When SnSrP (space group P4/nmm) is calculated with DFT (LDA) (remark: doubtful: it includes the strain energy of another functional's geometry), the formation energy is -0.84 eV per atom.

We ran SevenNet-0+D3(BJ) (machine-learned potential) on GaSb and found that its formation energy is -0.08 eV per atom. Experiment gives it a formation enthalpy of -41.9 kJ/mol.

When SnNi$_{3}$ (space group Pmmn) is calculated with PET-OMat-S (machine-learned potential), the formation energy is -0.17 eV per atom. Experimentally, SnNi3 (LT, P63/mmc) has a formation enthalpy of -99.6 kJ/mol (298 K, nominal composition Ni0.74Sn0.26, tin solution calorimetry).

When Pb2SeSO6 (space group Pm) is calculated with DFT-PBEsol, the formation energy is -1.25 eV per atom.

We ran MACE-MPA-0+D3(BJ) (machine-learned potential) on GaScO$_{3}$ (space group Cm) and found that its formation energy is -2.84 eV per atom.

When Ta2O5 (space group Cmmm) is calculated with DFT-PBE (remark: doubtful: it includes the strain energy of another functional's geometry), the formation energy is -2.94 eV per atom. Experiment gives Ta2O5 (phase not stated) a formation enthalpy of -489 kcal/mol (298 K).

We ran PET-OMat-S (machine-learned potential) on Zn3SSeTe (space group P3m1) and found that its formation energy is -0.62 eV per atom.

When ZnMgHg$_{2}$Cd$_{2}$Te$_{6}$ (space group C2) is calculated with MACE-MPA-0 (machine-learned potential), the formation energy is -0.45 eV per atom.

We ran SevenNet-0 (machine-learned potential) on ordered Cs$_{0.5}$Rb$_{0.5}$O$_{3}$Cl (space group R3m) and found that its formation energy is -0.79 eV per atom.

We ran DFT-PBEsol on Al$_{2}$CS (space group R$\bar{3}$m) (remark: doubtful: it includes the strain energy of another functional's geometry) and found that its formation energy is -0.44 eV per atom.

We ran PET-OMAD-S (machine-learned potential) on ordered Cd$_{0.5}$Hg$_{0.5}$Se (space group P3m1) and found that its formation energy is -0.38 eV per atom.

We ran MACE-MPA-0 (machine-learned potential) on ordered Sr$_{0.5}$Ca$_{0.5}$BrCl (space group R3m) and found that its formation energy is -2.37 eV per atom.

We ran DFT-PBEsol on FePdSi4 (space group R-3m) and found that its formation energy is -0.38 eV per atom.

We ran DFT-r2SCAN on a 2D sheet of PtSnSe$_{3}$S and found that its formation energy is -0.45 eV per atom.

When a 2D sheet of rhombohedral SbI$_{3}$ (space group R$\bar{3}$) (1 layer) is calculated with r²SCAN+D3(BJ), the formation energy is -0.58 eV per atom.

When a 2D sheet of AgSO$_{3}$F (space group C2/m) (1 layer) is calculated with SevenNet-l3i5+D3(BJ) (machine-learned potential), the formation energy is -1.15 eV per atom.